| formula | symmetry | system | functional | volume [Å³/atom] | expt. |
|---|---|---|---|---|---|
| orthorhombic In₃AlAs₃Bi | Amm2 | - | DFT (PBEsol) | 29 | - |
| Tb3VCd5 | R-3 | - | DFT (PBE) | 24 | - |
| tetragonal PbSnSeTe | P4/mmm | -3% isotropic strain within the (001) plane | PET-OMat-S (machine-learned potential) | 30 | - |
| orthorhombic Na₄Mg₂SeS₃ | Amm2 | - | DFT (PBEsol) | 25 | - |
| trigonal Zn₄SSe₂Te | P3m1 | - | DFT (PBEsol) | 23 | - |
| MnHfO2Br2 | Pmm2 | +3.6% uniaxial strain along [010] | rev-vdW-DF2 | 21 | - |
| Y3TaO7 | C2221 | - | DFT (PBE) | 14 | volume = 13.17 Å³/atom (diffraction) |
| trigonal Ge₂Ga₂Se₅ | P3̄m1 | - | rev-vdW-DF2 | 22 | - |